Within LDA, mercury zinc sulfide (Hg3Zn2S5) (space group No. 119) is found to have a calculated energy gap of 0.36 eV. SnGe2SiO8 (space group Cmmm) (+1.6% uniaxial strain along [010]) was studied in MACE-MPA-0 (machine-learned potential), where its average volume per atom equals 10.1 A^3/atom. molybdenum cobalt nickel silicide (MoCo2NiSi5) (space group No. 8) was studied in BEEF-vdW, where its density of states N(E) averaged over approximately EF ± 0.2 eV equals 0.155 states/eV per atom. Within HSE06, LuIn2 intermetallic (space group No. 191) is found to have a formation energy of -0.41 eV/atom. Within r2SCAN+rVV10, Pb2Ge3Se5 (space group R-3m) is found to have an average volume per atom of 24.6 A^3/atom. Cd4SSe2Te (space group No. 115) (+1% axial strain in the [001] direction) was studied in PBEsol, where its mh* (harmonic average over directions) equals 0.137 mₑ, its ΔE vs. the undeformed cell equals 0.177 meV per atom and its σ (uniaxial, tension positive) equals 0.246 GPa. barium scandium iron oxide (Ba2ScFeO6) (space group No. 123) (P4/mmm site ordering, fraction of unlike pairs = 67%) was studied in PBEsol, where its average volume per atom equals 12.7 A^3/atom. Ag5Cu3 (space group P2/m) was studied in HSE06, where its calculated energy gap equals 0.00 eV. bismuth tin selenide (Bi4SnSe4) (space group No. 12) was studied in MS-B86bl (remark: doubtful: it includes the strain energy of another functional's geometry), where its formation energy equals -0.17 eV/atom. Within PBEsol, NaInGa4Se8 (space group P-42m) (on the lattice of CuInGa4Se8) is found to have a C11 of 72.04 GPa, a C12 of 55.19 GPa, a C13 of 34.30 GPa, a C33 of 40.78 GPa and a C44 of -15.79 GPa. Within r2SCAN-L, InTe (space group Fm-3m) (+2.4% uniaxial strain along [111], other dimensions held) is found to have a density of states N(E) averaged over approximately EF ± 0.2 eV of 0.545 states/eV per atom, a Fermi-surface average of vF of 8.287 10⁵ m/s, a ΔE vs. the undeformed cell of 3.312 meV per atom and a σ (uniaxial, tension positive) of 1.560 GPa. sodium manganese fluoride (Na2MnF6) (space group No. 162) (moments aligned ferromagnetically) was studied in r2SCAN, where its highest spin magnetic moment among all atomic sites equals 2.575 μB. indium chromium gallium fluoride (InCrGaF6) (space group No. 5) was studied in LDA+U, where its magnetization M equals 0.44 μB/atom. lanthanum yttrium bismuth telluride (La2YBiTe2) (space group No. 44) (+1.2% axial strain in the [001] direction) was studied in HSE06, where its calculated energy gap equals 0.00 eV. C6H8N2O2 (space group No. 14) (under 4.5 GPa pressure) was studied in PET-OMat-S+D3(BJ) (machine-learned potential), where its average volume per atom equals 7.1 A^3/atom. In experiments on C6H8N2O2 (P21/c) at ambient pressure, the volume is 8.64 Å³/atom (173 K, diffraction). Within MACE-MPA-0 (machine-learned potential), Zr2FeZn3 intermetallic (space group No. 194) is found to have a bulk modulus B0 of 114 GPa. Within PET-OMat-S (machine-learned potential), beryllium cadmium telluride (BeCd5Te6) (space group No. 156) (remark: without LO-TO splitting) is found to have an ω_max(Γ) of 444 cm^-1. Nb6Pt7 intermetallic (space group No. 166) was studied in PET-OMat-S (machine-learned potential), where its G_VRH equals 77.96 GPa, its polycrystalline Young's modulus (Hill) equals 208.8 GPa, its C11 equals 382.9 GPa, its C12 equals 159.0 GPa, its C13 equals 119.0 GPa and its C33 equals 393.7 GPa. vanadium germanide (VGe2) (space group No. 180) ((0001) in-plane biaxial strain of +2%) was studied in MGGAC (remark: doubtful: the average over energy may be far from the value at the Fermi level itself, and can even change the other way), where its density of states N(E) averaged over approximately EF ± 0.2 eV equals 0.538 states/eV per atom. LiCaBN2 (space group No. 119) was studied in PBEsol, where its calculated energy gap equals 2.41 eV. Within PBEsol, LaCoIn5 intermetallic (space group No. 123) (shear strain of +0.75% between the [100] and [001] directions) is found to have a density of states N(E) averaged over approximately EF ± 0.2 eV of 0.385 states/eV per atom, a ΔE vs. the undeformed cell of 0.138 meV per atom and a shear stress σs of 0.269 GPa. AlB3N4 (space group No. 38) was studied in N12, where its calculated energy gap equals 4.95 eV. CrRh2 intermetallic (space group No. 139) was studied in TM, where its formation energy equals -0.05 eV/atom. VSn2S4Se2 (space group No. 12) (lattice fixed to that of TaSn2S4Se2) was studied in HSE06, where its calculated energy gap equals 0.00 eV.